Calculated properties

We ran EAM (force field) on TaNi2 (Fd-3m) and found that its volume is 12.6 Å³/atom. In experiments on TaNi2 (I4/mmm), the volume is 13.23 Å³/atom (diffraction). We ran PET-OMat-S (machine-learned potential) on HfW3C2N2 (R-3m) and found that its volume is 10.9 Å³/atom. When 6H-ZnS (P63mc) (+1.5% uniaxial strain along [11-20]) is calculated with HSE06, the volume is 20.0 Å³/atom. As measured, unstrained ZnS (10-layer polytype, P63mc) has a volume of 19.76 Å³/atom (diffraction). When BaLuCuNiO5 (P4mm) is calculated with LDA, the volume is 11.4 Å³/atom. When C11b Cr2Al is calculated with HSE06, the volume is 12.2 Å³/atom. When Mo2Ag3Co3 (Amm2) is calculated with PET-OMat-S (machine-learned potential), the volume is 14.8 Å³/atom. When TbTlS2 (R-3m) is calculated with MACE-MPA-0 (machine-learned potential), the volume is 26.8 Å³/atom. When LaBiFe2O6 (Pmn21) is calculated with PBEsol (remark: doubtful), the volume is 11.2 Å³/atom.